Calculated properties

Experimentally, unstrained SiS2 (I-42d) has a volume of 21.34 Å³/atom (diffraction). Calculations on silicon(IV) sulfide [Pna21, #33] (biaxial ε∥ = +1.5%, (001) plane) with HISS yield a cell volume per atom of 22.5 Å^3/atom.

With PET-OMat-S (machine-learned potential), we obtain for Ni2 Pt7 [P-31m, #162] (under 2.5 GPa pressure) a lowest optical-branch frequency at the BZ center (negative for an imaginary mode) of 61.46 1/cm.

Calculations on Cl2 H1 Y1 [P63/mmc, #194] with TM yield a hole conductivity effective mass (directional harmonic mean) of 1.535 m₀.

Calculations on Se2 Sn1 Sr1 [R-3m, #166] with hybrid DFT (HSE06) yield a theoretical energy gap of 1.59 eV.

Calculations on Cd1 O4 Sc2 [R3m, #160] with r2SCAN-L yield a formation enthalpy of -2.92 eV atom⁻¹.

In experiments on unstrained MgTiO3 (R-3), the band gap is 3.7 eV (298 K). Calculations on LiNbO3-type magnesium metatitanate (uniaxial [11-20] strain of +2%, laterally clamped) with DFT (LDA) yield a theoretical smallest direct gap of 3.538 eV.

With PET-OMAD-S (machine-learned potential), we obtain for Al5 P1 Sb4 [I-4, #82] (biaxial ε∥ = -1.2%, (001) plane) a directionally averaged lattice thermal conductivity κL at 300 K of 22.57 W/m·K, a lattice thermal conductivity perpendicular to the c axis at 300 K of 22.89 W/m·K, a κph ∥ c at 300 K of 21.94 W/m·K and an average lattice thermal conductivity of the isotopically pure crystal at 300 K of 22.84 W/m·K.

Calculations on Fe6 Si1 Sn1 [P4/mmm, #123] with DFT-PBEsol yield a stiffness matrix element C13 of 186.2 GPa, a stiffness matrix element C33 of 211.1 GPa, a stiffness matrix element C44 of 142.8 GPa, a maximum site-projected spin moment of 2.657 Bohr magnetons, a Hill-averaged Poisson ratio of 0.333 and a polycrystalline P-wave velocity of 5.984 km/s.

Calculations on Al1 In1 N4 Y2 [I-4, #82] with revTPSS (remark: doubtful) yield a hole conductivity effective mass (directional harmonic mean) of 2.095 m₀.

With B3LYP, we obtain for Ga1 Li1 S1 Se1 [I212121, #24] (remark: doubtful: it includes the strain energy of another functional's geometry) an energy relative to the composition-weighted average of LiGaS2 and LiGaSe2 in their I-42d forms of 6.450 meV per atom.

Calculations on C2 N2 Nb3 V1 [Pmm2, #25] with PET-OMat-S (machine-learned potential) yield a Voigt–Reuss–Hill shear modulus of 137.3 GPa, an isotropic Young's modulus in the Voigt–Reuss–Hill (VRH) scheme of 349.9 GPa, a Hill-averaged Poisson ratio of 0.274, a polycrystalline P-wave velocity of 7.767 km/s, a shear sound speed (polycrystalline) of 4.334 km/s and a θD^el of 649.2 K.

Calculations on Ge1 Ni1 Pt1 [F-43m, #216] with PET-OMat-S (machine-learned potential) yield a lowest optical-branch frequency at the BZ center (negative for an imaginary mode) of 164.6 1/cm.

Calculations on Cd1 Cs2 H4 [I4/mmm, #139] with WC yield a CBM effective mass of 0.33 m₀.

Calculations on Co1 Fe1 Ni2 [P4/mmm, #123] (biaxial ε∥ = +1%, (001) plane) with OFR2 yield a theoretical energy gap of 0.00 eV.

Calculations on Ca2 Fe1 O3 [Immm, #71] (at the lattice parameters of Sr2FeO3) with r2SCAN-L yield a density of states N(E) averaged over approximately EF ± 0.2 eV of 0.217 states/eV per atom, a spin polarisation near the Fermi level of -31.77 % and a maximum site-projected spin moment of 2.894 Bohr magnetons.

With EAM (force field), we obtain for Al1 Ni5 [Cmmm, #65] (uniaxial [001] strain of -4.5%, laterally clamped) (remark: without LO-TO splitting) a highest Γ-point phonon frequency of 397 1/cm.

With rVV10, we obtain for HfS3 [P21/m] (+1% uniaxial strain along [100]) a lowest optical-branch frequency at the BZ center (negative for an imaginary mode) of 66.54 1/cm.

With DFT-PBEsol, we obtain for Ti2AlO [P63/mmc] a density of states N(E) averaged over approximately EF ± 0.2 eV of 0.592 states/eV per atom, a Voigt–Reuss–Hill shear modulus of 95.08 GPa, an isotropic Young's modulus in the Voigt–Reuss–Hill (VRH) scheme of 239.2 GPa, a stiffness matrix element C11 of 272.4 GPa, a stiffness matrix element C12 of 80.63 GPa and a stiffness matrix element C13 of 124.2 GPa.

With HSE06+D3, we obtain for Ba2 Cl2 S1 [P-3m1, #164] a calculated density of 3.883 g/cm³, a mean nearest-neighbour distance of 3.090 Å, an a of 4.815 Å, a unit-cell parameter c of 8.044 Å and an average nearest-neighbor distance at the 6-coordinate Ba site of 3.159 Å.

With HSE03, we obtain for Ag1 Co1 Ga1 Zn1 [F-43m, #216] (at the lattice parameters of IrCoZnGa) a theoretical energy gap of 0.00 eV.

Calculations on tin monophosphide [C2/m, #12] with r2SCAN+rVV10 yield a cell volume per atom of 25.5 Å^3/atom.

Calculations on As1 Cl1 Mg4 Se2 [I4/mmm, #139] with MVS yield a CBM effective mass of 0.35 m₀.

Calculations on Ba2YO4 [I4/mmm] (on the lattice of Ba2InO4) with DFT (r2SCAN) yield a density of states N(E) averaged over approximately EF ± 0.2 eV of 1.026 states/eV per atom.

Calculations on H6 K1 Li1 Rb1 Rh1 [P3m1, #156] with DFT (r2SCAN) yield a calculated density of 2.756 g/cm³, a mean nearest-neighbour distance of 1.943 Å, an a of 5.843 Å, a unit-cell parameter c of 4.900 Å and an average nearest-neighbor distance at the 6-coordinate Li site of 2.005 Å.

Calculations on Pt7 Zn1 [Fm-3m, #225] with DFT (r2SCAN) yield a calculated density of 19.76 g/cm³, a mean nearest-neighbour distance of 2.770 Å, an a of 7.835 Å and an average nearest-neighbor distance at the 12-coordinate Zn site of 2.770 Å.

With DFT (LDA), we obtain for CaSiO3 [Imma] a theoretical energy gap of 4.31 eV.

Calculations on As1 Au1 Sr1 [P63/mmc, #194] with hybrid DFT (HSE06) yield a formation enthalpy of -1.01 eV atom⁻¹.

Calculations on Au2 Hg1 S2 Se2 Si1 [C2, #5] with PBEsol+D3(BJ) yield a theoretical smallest direct gap of 1.564 eV.

Calculations on C1 In1 O1 Sc1 [R-3m, #166] with DFT-PBEsol yield a stiffness matrix element C44 of 48.24 GPa, a Hill-averaged Poisson ratio of 0.292, a polycrystalline P-wave velocity of 6.547 km/s, a shear sound speed (polycrystalline) of 3.546 km/s and a θD^el of 492.3 K.

Calculations on Mo1 Ru1 V2 [P4/mmm, #123] (at the lattice parameters of Nb2MoRu) with DFT (LDA) yield a density of states N(E) averaged over approximately EF ± 0.2 eV of 0.616 states/eV per atom and an average vF of 3.722 10⁵ m/s.

Calculations on Ag1 Br1 K2 O1 [P4/mmm, #123] with DFT (r2SCAN) yield a compression modulus of 33 GPa.

With hybrid DFT (HSE06), we obtain for Al6 Hf1 Ti3 Zr2 [C2/m, #12] a formation enthalpy of -0.44 eV atom⁻¹.